Simulation summary

Q: What does PET-OMat-S (machine-learned potential) give for VMoNi4 [C2/m]?
A: The shear modulus (Hill average) is 92.61 GPa and the Young's modulus (Hill average) is 242.3 GPa.

Task: estimate the SevenNet-0 (machine-learned potential) result for Pt6Si2Ge [P-6].
Answer: highest zone-centre vibration of the computed cell 346.7 cm⁻¹

Task: estimate the r²SCAN result for the ordered In0.8Al0.2As(010) surface [Cm] (6.5 Å slab).
Answer: ionization potential 5.24 eV

Task: estimate the GGA-PBE result for Ni substituting for Pt in half-Heusler LuPtBi [F-43m] (25% Ni).
Answer: density of states within about 0.4 eV of the Fermi level 0.110 states/eV per atom

Task: estimate the r²SCAN result for lautite (CuAsS).
Answer: density of states within about 0.4 eV of the Fermi level 0.070 states/eV per atom

Q: What does r²SCAN+D3(BJ) give for a sheet of ordered MoS1.5Se0.5 [P21/m] (1-layer) (remark: doubtful)?
A: The ionization potential is 6.17 eV.

Task: estimate the GGA-PBEsol result for substitutional cadmium on the aluminum site (next to 1 As and 3 Sb) in ordered AlAs0.5Sb0.5 [R3m] (1/14 substitution).
Answer: lattice constant a 4.172 Å, lattice constant c 20.86 Å, mean distance from the doped site to its 4 nearest neighbours 2.689 Å and change in volume per atom 0.617 %

Q: What does r²SCAN give for MoW2Al [Imm2]?
A: The mean distance from W to its 8 nearest neighbours is 2.709 Å.

Q: What does vdW-DF-cx give for substitutional iodine on the selenium site (next to 3 Mo) in ordered W0.5Mo0.5SSe [P3m1] (1/8 substitution)?
A: The computed widest gap near the Fermi level is 0.361 eV and the computed gap between filled and empty levels is 0.000 eV.
In experiments on W0.5Mo0.5SSe (alloy, P63/mmc), the optical gap is 1.74 eV (nanostructure, UV-Vis absorbance).

Task: estimate the DFT-LDA result for ordered PbS0.25Se0.25Te0.5 [R3m].
Answer: energy of formation -0.46 eV per atom

Q: What does r²SCAN give for the (010) surface plane of demicheleite-(I) (BiSI) (4.2 Å slab)?
A: The surface energy is 0.18 J/m².

Q: What does GGA-PBE give for substitutional fluorine on the oxygen site in a sheet of CaH2O2 (12.5% F doping) (remark: doubtful)?
A: The ionization potential is 5.57 eV.

Task: estimate the SevenNet-0 (machine-learned potential) result for substitutional oxygen on the nitrogen site (site 1 of 3) in ordered Hf0.6Ti0.4N [C2/m] (1/15 substitution).
Answer: substitution energy -1.12 eV

Task: estimate the DFT-LDA result for a neutral cadmium vacancy defect (site 4 of 4) in ordered CdS0.875Se0.125 [Cmmm] (pure-element reservoirs, 32-atom supercell) (remark: doubtful: it includes the strain energy of another functional's geometry).
Answer: defect formation energy 2.62 eV

Task: estimate the GGA-PBE result for the (100) surface of AuPb2Sn2 [Aea2] (13.9 Å film).
Answer: mean distance to the nearest neighbour 2.879 Å, distance between the film's outermost nuclei 12.81 Å and shortest distance between two atoms 2.733 Å

Q: What does r²SCAN give for a neutral antimony vacancy defect in pyrargyrite (Ag3SbS3) (pure-element reservoirs, 28-atom supercell) (remark: doubtful: it includes the strain energy of another functional's geometry)?
A: The defect formation energy is 3.49 eV.

Q: What does mBJ give for a neutral indium vacancy defect in ordered Al0.5In0.5N [R3m] (28 atoms per supercell)?
A: The computed widest gap near the Fermi level is 1.125 eV and the computed gap between filled and empty levels is 1.125 eV.
When Al0.5In0.5N (alloy, wurtzite, P63mc) is measured, the optical gap is 2.56 eV (film, sputtered on sapphire, degenerate n-type 10^20-10^21 cm-3, Burstein-Moss shifted).

Q: What does rev-vdW-DF2 give for Mo4SOSe3Te3 [Pm]?
A: The density of states within about 0.4 eV of the Fermi level is 0.327 states/eV per atom and the energy of mixing from Mo4S2Se3Te3 and Mo4O2Se3Te3 in the Pm structure is 4.355 meV/atom.

Task: estimate the GGA-PBE result for CsCl-type CoFe.
Answer: density of states within about 0.2 eV of the Fermi level 0.652 states/eV per atom, mean Fermi velocity 3.660 10⁵ m/s, spin polarisation near the Fermi level -54.93 % and largest spin moment on one atom 2.830 μB
In the lab, it shows an ordered moment of 2.9 μB (for Fe).

Task: estimate the GGA-PBE result for Ga2AlN3 [P63mc].
Answer: computed widest gap near the Fermi level 2.535 eV and computed gap between filled and empty levels 2.535 eV
As measured, Ga2AlN3 (alloy, P63mc) has a band gap of 4.09 eV (film, photoluminescence peak).

Task: estimate the GGA-PBEsol result for the (100) surface of GaAl2As3 [I-4m2] (4.0 Å film).
Answer: surface energy 0.64 J/m²

Q: What does PET-OMat-S (machine-learned potential) give for substitutional bismuth on the molybdenum site (site 2 of 2) in delta-MoN [P63mc] (1/16 substitution)?
A: The substitution energy is 6.24 eV.

Q: What does WC give for a neutral gallium-on-arsenic antisite defect in Ga3AlN3As [P3m1] (32 atoms per supercell)?
A: The density of states within about 0.4 eV of the Fermi level is 0.111 states/eV per atom.

Task: estimate the PBEsol+D3(BJ) result for the ordered Ga0.5Al0.5As0.5Sb0.5(11-20) surface [R3m] (12.6 Å slab) (remark: doubtful: it includes the strain energy of another functional's geometry).
Answer: surface energy 0.83 J/m²

Task: estimate the GGA-PBE result for the HfVO4(110) surface [I41md] (9.5 Å slab).
Answer: work function 4.95 eV

Task: estimate the r²SCAN result for Pt3CuAl4 [R3].
Answer: lattice constant a 6.852 Å and lattice constant c 8.417 Å

Task: estimate the GGA-PBEsol result for the A-La2O3(0001) surface (12.1 Å slab).
Answer: electron affinity 1.55 eV
In the lab, La2O3 (P-3m1) shows an electron affinity of 1.9 eV.

Q: What does GGA-PBEsol give for a neutral oxygen vacancy defect (next to 1 Ag and 3 Fe) in AgInFe4O8 [I-4m2] (pure-element reservoirs, 28-atom supercell)?
A: The defect formation energy is 2.00 eV.

Task: estimate the HSE06@PBE result for a sheet of HgGeBrCl5.
Answer: computed band gap 3.40 eV

Q: What does GGA-PBEsol give for Co2NiRhAg4Cu8 [P4mm]?
A: The net moment is 0.19 μB per atom.

Q: What does GGA-PBEsol give for rock-salt LiBr [Fm-3m]?
A: The energy of formation is -1.68 eV per atom.
In experiments on LiBr (Fm-3m), the formation enthalpy is -350 kJ/mol (cubic).

Q: What does GGA-PBEsol give for Sb substituting for Si (site 3 of 3) in Sn2GeSi5 [Cmm2] (1 in 20)?
A: The substitution energy is 0.61 eV.